Computed values

## rhombohedral S3 Sb1 Tl3 (R3m)
DFT-HSE06 results
calculated band gap: 1.02 eV
experimental value: band gap = 1.78 eV (optical spectroscopy)

## β1-K2ThF6
PBE0 results
calculated band gap: 9.65 eV

## Cs2CaTa2O7 (I4/mmm)
DFT-HSE06 results
calculated band gap: 3.56 eV

## trigonal O6 Pb1 Se2 (P-3)
DFT-HSE06 results
calculated band gap: 2.34 eV

## monoclinic Ba1 Eu1 O6 Si2 (P2<sub>1</sub>)
DFT-HSE06 results
calculated band gap: 2.60 eV

## monoclinic Ag1 Eu1 Lu1 S3 (C2/m)
DFT-r2SCAN results
calculated band gap: 0.00 eV

## cubic Cs1 Li1 S1 (P2<sub>1</sub>3), start: r²SCAN
GW (G0W0 from r2SCAN) results
calculated band gap: 4.94 eV

## cubic Cs2 I6 Li1 Sc1 (Fm-3m)
HSE06 with spin-orbit coupling results
calculated band gap: 3.01 eV